DFT results

With WC, we obtain for RhNiCu (P3m1) an electronic density of states near the Fermi level (within about 0.2 eV) of 1.207 states/eV per atom, a Fermi velocity averaged over the Fermi surface of 2.935 10⁵ m/s, a spin polarization near EF of -27.21 % and a maximum local spin moment of 0.662 Bohr magnetons.
Calculations on NiAs-type IrSn (P63/mmc) (at 3 GPa) with r²SCAN+SOC yield an electronic density of states near the Fermi level (within about 0.2 eV) of 0.420 states/eV per atom and a Fermi velocity averaged over the Fermi surface of 7.085 10⁵ m/s.
With DFT-LDA, we obtain for Zn2CuAl3 (P-3m1) an electronic density of states near the Fermi level (within about 0.2 eV) of 0.372 states/eV per atom.
With MS-B86bl, we obtain for α-Sn (Fd-3m) an electronic density of states near the Fermi level (within about 0.2 eV) of 0.068 states/eV per atom.
Calculations on Au2HgPbTe4 (I-42m) with vdW-DF yield an electronic density of states near the Fermi level (within about 0.2 eV) of 0.536 states/eV per atom.
With N12, we obtain for Hf2SnSb3 (P-4m2) ((100) in-plane biaxial strain of +2.25%, no out-of-plane cell relaxation) an electronic density of states near the Fermi level (within about 0.2 eV) of 0.373 states/eV per atom, a ΔE vs. the undeformed cell of 15.37 meV atom⁻¹ and a mean in-plane stress (negative in compression) of 4.745 GPa.
With HSE06 hybrid DFT, we obtain for Y3AlN (Pm-3m) (+0.8% (111) biaxial strain) an electronic density of states near the Fermi level (within about 0.2 eV) of 0.357 states/eV per atom, a ΔE vs. the undeformed cell of 1.823 meV atom⁻¹ and a mean in-plane stress (negative in compression) of 1.661 GPa.
Calculations on In3Ge (I4/mmm) with BEEF-vdW (remark: doubtful) yield an electronic density of states near the Fermi level (within about 0.2 eV) of 0.494 states/eV per atom.
With HSE06 hybrid DFT, we obtain for MnPt5 (P4/mmm) (remark: not the ground state) an electronic density of states near the Fermi level (within about 0.2 eV) of 0.547 states/eV per atom, a spin polarization near EF of 43.94 % and a maximum local spin moment of 4.361 Bohr magnetons.
Calculations on WNb2Rh3 (P4/mmm) with DFT (PBEsol) yield an electronic density of states near the Fermi level (within about 0.2 eV) of 0.765 states/eV per atom, an isotropic shear modulus μ (Hill approximation) of 104.9 GPa, a Young's modulus (Voigt–Reuss–Hill average) of 278.1 GPa, a second-order elastic constant C11 of 473.7 GPa, a second-order elastic constant C12 of 125.1 GPa and a second-order elastic constant C13 of 188.5 GPa.
With DFT (PBEsol), we obtain for ScCo4Zn (F-43m) (+4.5% [111] uniaxial strain) an electronic density of states near the Fermi level (within about 0.2 eV) of 1.232 states/eV per atom, a spin polarization near EF of -63.66 %, a maximum local spin moment of 1.319 Bohr magnetons, a ΔE vs. the undeformed cell of 12.66 meV atom⁻¹ and a uniaxial tensile stress (negative in compression) of 7.437 GPa.
Calculations on WTaTe4 (R3m) with r2SCAN meta-GGA yield an electronic density of states near the Fermi level (within about 0.2 eV) of 0.473 states/eV per atom.
Calculations on Sr3ZnMg3Si2 (P-62m) with DFT-LDA yield an electronic density of states near the Fermi level (within about 0.2 eV) of 0.755 states/eV per atom.
Calculations on SrLaO4 (Cm) with TPSS (remark: doubtful: the average over energy may be far from the value at the Fermi level itself, and can even change the other way) yield an electronic density of states near the Fermi level (within about 0.2 eV) of 1.172 states/eV per atom.
With SG4, we obtain for PdPtNi2GeSi (P4mm) (-1.6% [110] uniaxial strain) an electronic density of states near the Fermi level (within about 0.2 eV) of 0.182 states/eV per atom, a ΔE vs. the undeformed cell of 2.752 meV atom⁻¹ and a uniaxial tensile stress (negative in compression) of -4.301 GPa.
Calculations on Cu3MoAs2 (P-4m2) with r²SCAN+SOC yield an electronic density of states near the Fermi level (within about 0.2 eV) of 0.302 states/eV per atom.
Calculations on MoPt (P4/mmm) with LDA (VWN) yield an electronic density of states near the Fermi level (within about 0.2 eV) of 0.898 states/eV per atom and a Fermi velocity averaged over the Fermi surface of 4.516 10⁵ m/s.
With r2SCAN meta-GGA, we obtain for CdPtSn2O6 (Cmmm) an electronic density of states near the Fermi level (within about 0.2 eV) of 0.061 states/eV per atom.
With DFT-LDA, we obtain for SrCdSn (P6_3mc) an electronic density of states near the Fermi level (within about 0.2 eV) of 0.105 states/eV per atom.
With mBEEF, we obtain for Mn2CoZn (P4mm) (+1.5% (100) biaxial strain) an electronic density of states near the Fermi level (within about 0.2 eV) of 0.750 states/eV per atom, a Fermi velocity averaged over the Fermi surface of 2.750 10⁵ m/s, a spin polarization near EF of -51.69 % and a maximum local spin moment of 3.991 Bohr magnetons.
With DFT (PBEsol), we obtain for hcp indium metal an electronic density of states near the Fermi level (within about 0.2 eV) of 0.476 states/eV per atom, a direction-averaged Drude plasma frequency of 10.13 eV, a basal-plane Drude plasma energy ħω_p of 9.741 eV, an intraband plasma frequency ωp (E ∥ c) of 10.88 eV, a ⟨ρλ⟩ (orientational average) of 7.167 10⁻¹⁶ Ω m² and a (ρλ)_ab of 7.739 10⁻¹⁶ Ω m². In experiments on In (I4/mmm), the plasma energy is 10.9 eV (unrestricted Drude plus two-Lorentz fit).
With OFR2, we obtain for W6IrNi (Pm-3) an electronic density of states near the Fermi level (within about 0.2 eV) of 1.176 states/eV per atom.
Calculations on Sr2FeAuO6 (R-3) with rev-vdW-DF2 (remark: not the ground state) yield an electronic density of states near the Fermi level (within about 0.2 eV) of 0.258 states/eV per atom, a spin polarization near EF of -23.03 % and a maximum local spin moment of 2.656 Bohr magnetons.
With r2SCAN meta-GGA, we obtain for YLaCu (Cmcm) an electronic density of states near the Fermi level (within about 0.2 eV) of 1.324 states/eV per atom.